Computed values

LaYAl2O6 (space group I-42m), -1% biaxial strain in the (001) plane / optB86b-vdW / mean electron effective mass: 0.67 m_e
Ru3NiSi4 (space group R3, no. 146) / PET-OMat-S (machine-learned potential) / elastic constant C44: 65.78 GPa
2H-Ge, +3% shear strain between [1-100] and [0001] / PBEsol+SOC / energy relative to the unstrained cell: 2.386 meV/atom / shear stress: 1.102 GPa
MoWTe4, free-standing 2D crystal, -1.5% biaxial strain in its plane / HSE06@PBE / calculated smallest direct gap: 1.732 eV
In3Al2GaSe6, free-standing 2D crystal / PBEsol (remark: doubtful) / electron affinity: 4.33 eV
WC-type VC / PET-MAD-S 1.6 (machine-learned potential) / energy relative to the rocksalt structure: 226.5 meV/atom
AgAuF4 (space group I4/mcm, no. 140) / r2SCAN / volume: 14.6 Å³/atom; vs experimental value: volume 15.12 Å³/atom (diffraction)
AlTaO4 (space group Cmmm, no. 65) / r2SCAN0 / calculated smallest direct gap: 4.465 eV
CdHgZnTe3 (space group P3m1, no. 156) / PET-MAD-S 1.6 (machine-learned potential) / elastic constant C44: 14.63 GPa / Poisson's ratio (Hill average): 0.325 / longitudinal speed of sound in a polycrystal: 3.134 km/s / transverse speed of sound in a polycrystal: 1.596 km/s / elastic Debye temperature: 166.0 K
RuNbO4 (space group Cmmm, no. 65) / PET-OMat-S (machine-learned potential) / lowest optical phonon at the zone centre (negative if imaginary): -94.17 cm⁻¹
LaLuY2O6 (space group Pm, no. 6), -3% uniaxial strain along [010] / WC / calculated band gap: 3.71 eV
TiSnS4 (space group P-3m1, no. 164) / PBE+D3(BJ) / volume: 20.4 Å³/atom
In2GaSb3 (space group P3m1, no. 156) / RPBE / formation energy: -0.17 eV/atom
SiO2 (space group C2, no. 5) / PBE / volume: 17.4 Å³/atom; vs experimental value: SiO2 (P3221): volume 12.57 Å³/atom (diffraction)
Au3Ag2 (space group P-3m1, no. 164) / r2SCAN / density of states within about 0.2 eV of the Fermi level: 0.261 states/eV per atom
MgZnO2 (space group P-4m2, no. 115), -1% biaxial strain in the (001) plane / r2SCAN / calculated band gap: 2.51 eV; vs experimental value: Mg0.5Zn0.5O (alloy): band gap 4.5 eV (film, metastable solid solution)
RbBiO3 (space group Pm-3m, no. 221) / BLYP (remark: without LO-TO splitting) / highest zone-center phonon frequency: 396 cm-1
Hg2Zn2S3Te (space group P3m1, no. 156) / PBE / lattice constant a: 4.132 Å / lattice constant c: 13.90 Å / density: 6.108 g/cm³ / mean distance to the nearest neighbour: 2.497 Å / shortest distance from Zn to its first shell of neighbours: 2.367 Å / longest distance from Zn to its first shell of neighbours: 2.675 Å
LT-TiPtGe, +1.6% uniaxial strain along [001] / PBE (remark: without LO-TO splitting) / highest zone-center phonon frequency: 236 cm-1
MoReTe4 (space group C2/m) / optB88-vdW (remark: doubtful: it includes the strain energy of another functional's geometry) / formation energy: 0.04 eV/atom
cubic AlP / B3LYP / calculated band gap: 3.01 eV; vs experimental value: band gap 2.45 eV (zincblende, 298 K, indirect)
tetragonal YOCl (space group P4/nmm) / PBEsol / density: 4.750 g/cm³ / mean distance to the nearest neighbour: 2.489 Å / lattice constant a: 3.864 Å / lattice constant c: 6.574 Å / mean distance from the Y site to its 4 nearest neighbours: 2.228 Å; vs experimental value: a = 3.908, c = 6.605 Å (tetragonal, PbFCl type, single crystal)
Tl2Ga2SbBi3 (space group Pm, no. 6), -3.6% biaxial strain in the (001) plane / WC / density of states within about 0.2 eV of the Fermi level: 0.483 states/eV per atom
ScInN2 (space group P-3m1, no. 164) / PBEsol / mean electron effective mass: 0.36 m_e
Pt3Te2, free-standing 2D crystal, -1% biaxial strain in its plane / PBE (remark: doubtful) / density of states within about 0.2 eV of the Fermi level: 0.340 states/eV per atom
CuAlCl4 (space group P2/m, no. 10) / PBE+D3(BJ) / mean distance from the Al site to its 6 nearest neighbours: 2.352 Å
InGa5P3As3 (space group Pm, no. 6) / PBEsol / hole mass (harmonic mean over directions): 0.124 m_e
hexagonal La2O3 (space group P-3m1, no. 164), +1.5% biaxial strain in the (10-10) plane / HSE06@PBE / calculated smallest direct gap: 5.841 eV; vs experimental value: La2O3 (C-form, Ia-3): optical gap 5.6 eV (film, onset of strong absorption, UV absorption edge)
ZrSiTe (space group P4/nmm) / LDA / volume: 20.0 Å³/atom; vs experimental value: volume 21.58 Å³/atom (diffraction)
4H-SiC (space group P63mc), +0.5% biaxial strain in the (0001) plane / PET-OMAD-S (machine-learned potential) / volume: 10.4 Å³/atom; vs experimental value: unstrained SiC (R3m): volume 10.36 Å³/atom (diffraction)
PdNi3Ge4 (space group Pm, no. 6), -1.6% biaxial strain in the (010) plane / optB86b-vdW / density of states within about 0.2 eV of the Fermi level: 0.286 states/eV per atom
PtNiCu2Al4 (space group Pmmm, no. 47) / r2SCAN / density of states within about 0.2 eV of the Fermi level: 0.231 states/eV per atom